DFT results

[PBE] cubic BaZrO₃ (space group #221): electron effective mass = 0.51 m₀
[PBE] OsS2 (space group Pnnm): cell volume per atom = 16 Å^3/atom [measured: OsS2 (Pa-3): volume 14.79 Å³/atom (diffraction)]
[MACE-MPA-0 (machine-learned potential)] MgZnSi2O6 (space group R3): cell volume per atom = 9 Å^3/atom
[LDA] BSbO₄ (space group #82): cell volume per atom = 13 Å^3/atom
[PBEsol] K₂Hf₂O₅ (space group #52), -1.5% biaxial strain in the (001) plane: a-axis lattice constant = 5.694 Å, lattice parameter b = 10.48 Å, unit-cell parameter c = 8.792 Å, density = 6.519 g/cc, average nearest-neighbor distance ⟨dNN⟩ = 2.132 Å, minimum first-shell distance around K = 2.510 Å
[PBE+D3(BJ)] GaP: cell volume per atom = 21 Å^3/atom [measured: volume 20.24 Å³/atom (diffraction)]
[PBEsol] YGa₂AlP₄ (space group #8), at 1.5 GPa: a-axis lattice constant = 13.38 Å, lattice parameter b = 3.918 Å, unit-cell parameter c = 6.830 Å, density = 3.561 g/cc, average nearest-neighbor distance ⟨dNN⟩ = 2.385 Å, ⟨dNN⟩ (Y site, 4-fold coordination) = 2.632 Å
[LDA+SOC] NbSSe (space group #186), on the lattice of MoSSe: D(E) averaged from about 0.2 eV below to about 0.2 eV above EF = 0.901 states/eV per atom
[PBEsol] zircon-type YVO₄, +1.5% uniaxial strain along [110]: cell volume per atom = 13 Å^3/atom [measured: unstrained YVO4 (I41/amd): volume 13.28 Å³/atom (diffraction)]
[PBEsol] Sn₃Bi₂ (space group #164), on the lattice of Pb3Bi2: calculated E_gap = 0.0 eV
[rev-vdW-DF2] Cd2ZnF6 (space group Immm) (remark: doubtful): hole effective mass mh* harmonically averaged over directions = 3.309 m₀
[TPSS] HfTi₂C₂N (space group #164) (remark: doubtful: it includes the strain energy of another functional's geometry): formation energy per atom = -1.3 eV per atom
[HSE06] WTeO₆, nanosheet: calculated E_gap = 0.0 eV
[revPBE] HfZrN2 (space group P-3m1), P-3m1 order with 12% unlike pairs: formation energy per atom = -1.8 eV per atom
[PBE] KLaTi₂O₆ (space group #123) (remark: without LO-TO splitting): highest-frequency Γ mode without LO–TO splitting = 707 1/cm
[PBEsol] HfZrS4, sheet: valence band maximum below the vacuum level = 6.3 eV
[r2SCAN] IrNi₇Si₈ (space group #8): D(E) averaged from about 0.4 eV below to about 0.4 eV above EF = 0.248 states/eV per atom
[PBEsol] Sn2SeO3 (space group R-3m): elastic stiffness c33 = 159.1 GPa, elastic stiffness c44 = 44.82 GPa, ν_VRH = 0.264, longitudinal acoustic velocity (polycrystalline average) = 4.758 km/s, polycrystalline transverse sound velocity = 2.693 km/s, Debye temperature ΘD from the average sound velocity = 346.6 K
[Stillinger-Weber (force field)] Cd₆S₂Se₃Te (space group #157): polycrystalline shear modulus in the Voigt-Reuss-Hill approximation = 31.79 GPa, isotropic Young's modulus in the Voigt–Reuss–Hill (VRH) scheme = 79.69 GPa, elastic stiffness c11 = 98.20 GPa, elastic stiffness c12 = 34.01 GPa, elastic stiffness c13 = 29.63 GPa, elastic stiffness c33 = 102.1 GPa
[PBE+D3(BJ)] NiNbS4 (space group P-6m2), +2.4% biaxial strain in the (0001) plane, other dimensions held: D(E) averaged from about 0.2 eV below to about 0.2 eV above EF = 0.537 states/eV per atom, strain energy = 12.50 meV/atom, average of the two in-plane principal stresses (tension taken as positive) = 4.804 GPa
[optB88-vdW] ordered GaTe₀.₅Se₀.₅ (space group #164): cell volume per atom = 28 Å^3/atom
[r2SCAN] PtMoSe₃Te, nanosheet (remark: doubtful): valence band maximum below the vacuum level = 5.6 eV
[PBEsol] TaPbS₂ (space group #194): min. optical phonon freq. at Γ (imag. as negative) = 13.48 1/cm
[MACE-MPA-0 (machine-learned potential)] MgCr₄S₈ (space group #160) (remark: doubtful): formation energy per atom = -0.7 eV per atom
[HSE03] HfZrS2Se2, sheet, -2% biaxial strain in its plane: electron affinity (EA) = 5.1 eV
[PBE] MoSe2, sheet: electron affinity (EA) = 3.9 eV
[PBEsol] WSiC₂ (space group #31), +1.5% biaxial strain in the (010) plane: D(E) averaged from about 0.2 eV below to about 0.2 eV above EF = 0.452 states/eV per atom, strain energy = 5.642 meV/atom, average of the two in-plane principal stresses (tension taken as positive) = 5.412 GPa
[PBE] Nb₂CSi (space group #166), at 15 GPa: a-axis lattice constant = 3.113 Å, unit-cell parameter c = 19.03 Å, density = 7.049 g/cc, average nearest-neighbor distance ⟨dNN⟩ = 2.284 Å, minimum first-shell distance around Si = 2.679 Å, largest Si–ligand distance in the first coordination shell = 2.679 Å
[r2SCAN+rVV10] Ni₈As₆BiSb (space group #42): D(E) averaged from about 0.4 eV below to about 0.4 eV above EF = 0.563 states/eV per atom
[PET-OMat-S (machine-learned potential)] Mg3HgSTe3 (space group P3m1): cell volume per atom = 32 Å^3/atom
[PBE] CsScMo₂O₈ (space group #164), -1% uniaxial strain along [1-100]: electron effective mass = 1.18 m₀
[PBEsol] YPaO4 (space group I41/amd) (remark: without LO-TO splitting): highest-frequency Γ mode without LO–TO splitting = 655 1/cm